Calculated properties

Calculations on thortveitite-type cadmium pyroarsenate (under uniaxial strain of -1.2% in the [001] direction) with PBEsol yield a volume of 14 Å³/atom. Measurements on unstrained Cd2As2O7 (C2/m) find a volume of 13.55 Å³/atom (293 K, diffraction).
With PBEsol, we obtain for C3GeSi3Sn in No. 8 ((001)-plane biaxial strain: +2.25%) a volume of 14 Å³/atom.
With PBEsol, we obtain for the cobalt nickel silicide CoNi3Si8 in No. 65 a volume of 13 Å³/atom.
With PET-MAD-S 1.6 (machine-learned potential), we obtain for B2 nickel monoaluminide ((110)-plane biaxial strain: -1.6%) a volume of 11 Å³/atom. When unstrained NiAl (Pm-3m) is measured, the volume is 11.96 Å³/atom (diffraction).